Calculated properties

PBE predicts that P substituting for N (site 4 of 4) in HfZr5N6 in Pmmm (1 in 12) (remark: doubtful: it includes the strain energy of another functional's geometry) has a substitution energy of 2.81 eV.
r2SCAN predicts that the (010) surface of TaNb2CN2 in Imm2 (8.8 Å film) has a density of states within about 0.2 eV of the Fermi level of 0.402 states/eV per atom.
PBE gives the Sb_Te defect in K2Te in Immm (biaxial ε∥ = +1% on (110), doping level 1/8) a computed widest gap near the Fermi level of 1.154 eV and a computed gap between filled and empty levels of 0.063 eV.
r2SCAN+D3(BJ) predicts that ScInAl2N4 in P3m1 has a formation energy of -1.25 eV per atom.
Measurements on TaS2 (P63/mmc) find a work function of 5.6 eV. r2SCAN+D3(BJ)-ATM gives a nanosheet of 2H-TaS2 in P6_3/mmc (1 monolayer) a work function of 6.06 eV.
r2SCAN predicts that the Sn_Bi defect in monoclinic BiVO4 (1-in-4 replacement) has a net spin moment of the cell of 0.997 μB and a largest spin moment on one atom of 0.314 μB.
PBEsol gives the (001) surface of MoCrSi2 in P2_1 (9.4 Å thick film) (remark: doubtful) a density of states within about 0.2 eV of the Fermi level of 0.771 states/eV per atom.
vdW-DF-cx gives the (001) surface of HfZr2N3 in Immm (19.3 Å thick film) a density of states within about 0.2 eV of the Fermi level of 0.367 states/eV per atom.
revPBE predicts that CaCu2Pt3 in Cmmm has a density of states within about 0.4 eV of the Fermi level of 0.603 states/eV per atom and an energy of mixing from CaCu5 and CaPt5 in the P6/mmm structure of -91.85 meV/atom.
WC gives the (100) surface of TiNbO4 in I-4m2 (7.8 Å thick film) a work function of 3.81 eV.
PBEsol+D3 gives the (11-20) surface of ordered In0.5Ga0.5Sb in P3m1 (4.5 Å thick film) a surface energy of 0.53 J/m².
PET-OMat-S+D3(BJ) (machine-learned potential) predicts that ordered ZnS0.8Te0.2 in I-4m2 has a volume of 21.1 Å³ per atom.
optB88-vdW predicts that the Cd_In defect in ScInGa2O6 in R3 (1-in-4 replacement) (remark: doubtful: it includes the strain energy of another functional's geometry) has a substitution energy of 2.57 eV.
PBE gives the (100) surface of ordered ZnSe0.2Te0.8 in I-4 (9.5 Å thick film) (remark: doubtful: it includes the strain energy of another functional's geometry) a surface energy of 0.50 J/m².
PBE gives ordered LiCl0.75Br0.25 in C2/m (remark: doubtful: it includes the strain energy of another functional's geometry) a formation energy of -1.81 eV per atom.
r2SCAN predicts that a nanosheet of CrBr3 in R-3 (2L) has an ionization energy of 6.91 eV.